Comparing methods with experiment: volume

vacancy-ordered double perovskite Rb2PbCl6 (Fm-3m). Calculations give 31.71 Å³/atom with HSE06 and 32.76 Å³/atom with PBE. In the lab it is 29.43 Å³/atom (diffraction) and 29.46 Å³/atom (diffraction).

CuC32N8Cl16 (C2/m). Calculations give 14.56 Å³/atom with r2SCAN+rVV10. Measurements give 14.98 Å³/atom (295 K, diffraction).

L12 La3In. Calculations give 32.65 Å³/atom with PET-OMat-S (machine-learned potential), 30.99 Å³/atom with PBE+D3(BJ) and 30.61 Å³/atom with PBEsol. In the lab it is 32.88 Å³/atom (diffraction).

Yb2Ni3B6 (Cmmm). Calculations give 10.23 Å³/atom with r2SCAN. In the lab it is 10.27 Å³/atom (diffraction).

AgCd3Zr3F20 (P63/m). Calculations give 15.04 Å³/atom with r2SCAN. Measurements give 14.71 Å³/atom (diffraction).

AgIO3 (Pca21). Calculations give 15.17 Å³/atom with vdW-DF3-opt2, 16.43 Å³/atom with PBE0, 16.33 Å³/atom with HSE06, 15.63 Å³/atom with r2SCAN, 16.81 Å³/atom with PBE, 15.2 Å³/atom with r2SCAN+D3, 15.37 Å³/atom with rev-vdW-DF2 and 14.04 Å³/atom with LDA. Measurements give 15.94 Å³/atom (diffraction).

GdTl3 (Pm-3m). Calculations give 26.77 Å³/atom with r2SCAN, 27.62 Å³/atom with MACE-MPA-0 (machine-learned potential), 27.76 Å³/atom with PBE and 27.93 Å³/atom with PET-OMat-S (machine-learned potential). Experiment gives 25.79 Å³/atom (diffraction).

LuNiGe2 (Immm). Calculations give 17.21 Å³/atom with PBE and 16.83 Å³/atom with r2SCAN. Experiment gives 16.95 Å³/atom (293 K, diffraction).

La2Mn3Cu9P7 (P-6). Calculations give 14.79 Å³/atom with r2SCAN. Experiment gives 14.97 Å³/atom (173 K, diffraction).

Tl(NO3)3·3H2O (R-3). Calculations give 9.52 Å³/atom with r2SCAN+rVV10. In the lab it is 9.98 Å³/atom (diffraction).

dolomite-type MgCd(CO3)2. Calculations give 10.11 Å³/atom with HSEsol, 10.2 Å³/atom with r2SCAN+D4, 10.74 Å³/atom with PBE, 10.39 Å³/atom with HSE06, 10.17 Å³/atom with r2SCAN+rVV10, 10.71 Å³/atom with SevenNet-0 (machine-learned potential), 10.74 Å³/atom with MACE-MPA-0 (machine-learned potential) and 9.884 Å³/atom with LDA. In the lab it is 10.30 Å³/atom (diffraction).

C3H7MgNO7 (P212121). Calculations give 9.75 Å³/atom with r2SCAN+rVV10. Measurements give 10.13 Å³/atom (293 K, diffraction).